[an estimate of Ce³⁺'s light (r2SCAN+U ΔSCF and a learned potential's force constants)] tetragonal LaMgAlSiN₄ in I-4: estimated Stokes shift of Ce³⁺ = 0.14 eV, estimated width of each of Ce³⁺'s two emission bands at 300 K = 157 meV
[an estimate of Ce³⁺'s light (r2SCAN+U ΔSCF and a learned potential's force constants)] cubic K₂LiGdH₆ in Fm-3m (remark: in a strongly distorted host): estimated Stokes shift of Ce³⁺ = 0.31 eV, estimated width of each of Ce³⁺'s two emission bands at 300 K = 324 meV
[an estimate of Ce³⁺'s light (r2SCAN+U ΔSCF and a learned potential's force constants)] triclinic CaLa₅Si₁₂ON₂₁ in P1: estimated Stokes shift of Ce³⁺ = 0.38 eV, estimated width of each of Ce³⁺'s two emission bands at 300 K = 264 meV
[an estimate of Ce³⁺'s light (PBEsol ΔSCF and a learned potential's force constants)] tetragonal BaY₂AlO₄N in I4/mcm: estimated Stokes shift of Ce³⁺ = 0.40 eV, estimated width of each of Ce³⁺'s two emission bands at 300 K = 264 meV
[an estimate of Ce³⁺'s light (PBEsol ΔSCF and a learned potential's force constants)] tetragonal SrLaAlGeN₄ in I-4: estimated Stokes shift of Ce³⁺ = 0.18 eV, estimated width of each of Ce³⁺'s two emission bands at 300 K = 171 meV
[an estimate of Ce³⁺'s light (r2SCAN+U ΔSCF and a learned potential's force constants)] monoclinic LiSrAlN₂ in P2₁/c: estimated Stokes shift of Ce³⁺ = 0.30 eV, estimated width of each of Ce³⁺'s two emission bands at 300 K = 228 meV
[an estimate of Ce³⁺'s light (PBEsol ΔSCF and a learned potential's force constants)] beta-Ca2SiO4 in P21/c: estimated Stokes shift of Ce³⁺ = 0.66 eV, estimated width of each of Ce³⁺'s two emission bands at 300 K = 319 meV
[an estimate of Ce³⁺'s light (r2SCAN+U ΔSCF and a learned potential's force constants)] monticellite (CaMgSiO₄): estimated Stokes shift of Ce³⁺ = 0.30 eV, estimated width of each of Ce³⁺'s two emission bands at 300 K = 236 meV
[an estimate of Ce³⁺'s light (r2SCAN+U ΔSCF and a learned potential's force constants)] tetragonal SrMg₂Al₂N₄ in P4/m, site: Sr2: estimated Stokes shift of Ce³⁺ = 0.17 eV, estimated width of each of Ce³⁺'s two emission bands at 300 K = 175 meV
[an estimate of Ce³⁺'s light (r2SCAN+U ΔSCF and a learned potential's force constants)] orthorhombic CaSc₂O₄ in Pnma: estimated Stokes shift of Ce³⁺ = 0.41 eV, estimated width of each of Ce³⁺'s two emission bands at 300 K = 261 meV
[an estimate of Ce³⁺'s light (PBEsol ΔSCF and a learned potential's force constants)] monoclinic LiBaAl₃N₄ in Cm: estimated Stokes shift of Ce³⁺ = 0.11 eV, estimated width of each of Ce³⁺'s two emission bands at 300 K = 145 meV
[an estimate of Ce³⁺'s light (PBEsol ΔSCF and a learned potential's force constants)] orthorhombic Ca₂ZrO₄ in Pbam: estimated Stokes shift of Ce³⁺ = 0.30 eV, estimated width of each of Ce³⁺'s two emission bands at 300 K = 234 meV